AM05 predicts that ZnIr2Ga (Fm-3m) has an atomic volume of 13.5 Å³ per atom.
DFT (LDA) predicts that Rb2TiCl4Br2 (I4/mmm) (biaxially strained by +2.4% in the (001) plane) has an atomic volume of 26.4 Å³ per atom.
hybrid DFT (HSE06) predicts that cubic MgO2 (+1.5% [001] uniaxial strain) has an atomic volume of 9.5 Å³ per atom.
DFT-PBEsol gives ZrAs (P63mc) an atomic volume of 25.9 Å³ per atom. Experiment gives ZrAs (P63/mmc) a volume of 20.16 Å³/atom (diffraction).
hybrid DFT (HSE06) predicts that CaAgSn3 (I4mm) has an atomic volume of 27.6 Å³ per atom.
hybrid DFT (HSE06) gives CoPdAgIn (Pmmm) an atomic volume of 16.5 Å³ per atom.
DFT-PBEsol predicts that Sr2SnS3 (C2/c) has an atomic volume of 26.0 Å³ per atom.
DFT-PBEsol gives BaNb2O6 (C2/m) an atomic volume of 15.4 Å³ per atom. Measurements on BaNb2O6 (P21/c) find a volume of 13.86 Å³/atom (diffraction).
DFT (r2SCAN) predicts that ordered Cd0.25Zn0.75O (R3m) has an atomic volume of 12.8 Å³ per atom.
DFT-PBEsol predicts that Zr2GeTiO8 (I-4) has an atomic volume of 10.5 Å³ per atom.
DFT-PBEsol gives CaTiPd2 (P4/mmm) an atomic volume of 18.2 Å³ per atom.
HSE03 predicts that ordered LaTa1.5Nb0.5Ru3 (I4mm) has an atomic volume of 18.0 Å³ per atom.
DFT (r2SCAN) predicts that Ni5InTe (P4/mmm) has an atomic volume of 14.0 Å³ per atom.
SG4 gives Cu2HgSnSTe3 (Cm) (at 1.5 GPa) an atomic volume of 26.3 Å³ per atom.
DFT-PBEsol gives BeZnSeTe (Pmm2) (+0.5% uniaxial strain along [001]) an atomic volume of 22.2 Å³ per atom.
DFT (r2SCAN) gives NiIn2 (P4/mmm) an atomic volume of 19.6 Å³ per atom.
HISS gives CaFe2Al3 (P4/mmm) an atomic volume of 16.8 Å³ per atom.
CHGNet 0.3.0 (machine-learned potential) predicts that Ti2CuPd5 (I4/mmm) has an atomic volume of 14.9 Å³ per atom.
r²SCAN+D3(BJ) gives Mo2ReSSe5 (Cm) an atomic volume of 19.8 Å³ per atom.
HSE06+D3 gives AlSiS3 (P-31m) an atomic volume of 19.9 Å³ per atom.
HSEsol gives VMoIrRh (Pmmm) an atomic volume of 13.6 Å³ per atom.
DFT (LDA) gives Sn7Ge6Pb3 (Pm) an atomic volume of 29.4 Å³ per atom.
DFT (LDA) gives GaBP2 (P3m1) (+3% biaxial strain in the (0001) plane) an atomic volume of 16.1 Å³ per atom.
PET-MAD-S 1.6 (machine-learned potential) predicts that ScLiGa2 (R-3m) has an atomic volume of 17.6 Å³ per atom.
DFT (r2SCAN) predicts that Au3TaTe4 (P-43m) has an atomic volume of 31.1 Å³ per atom.
r²SCAN+D3(BJ) gives VF5 (P4/n) (at 1.5 GPa) an atomic volume of 12.2 Å³ per atom. Experimentally, VF5 (Pnma) at ambient pressure has a volume of 14.16 Å³/atom (diffraction).
HSEsol+SOC gives tetragonal LiYO2 an atomic volume of 12.4 Å³ per atom. In experiments on LiYO2 (P21/c), the volume is 12.87 Å³/atom (diffraction).
DFT-PBEsol predicts that VB3 (R-3m) has an atomic volume of 8.2 Å³ per atom.
DFT (r2SCAN) gives ZrSnO4 (Pc) an atomic volume of 11.8 Å³ per atom.
hybrid DFT (HSE06) gives ScCo3B2 (P6/mmm) an atomic volume of 9.9 Å³ per atom. In the lab, it shows a volume of 10.27 Å³/atom (diffraction).
DFT (r2SCAN) gives Mg2CdO3 (Pmmm) an atomic volume of 10.8 Å³ per atom.
hybrid DFT (HSE06) predicts that LiAgMgSiSe3Te (P1) has an atomic volume of 25.8 Å³ per atom.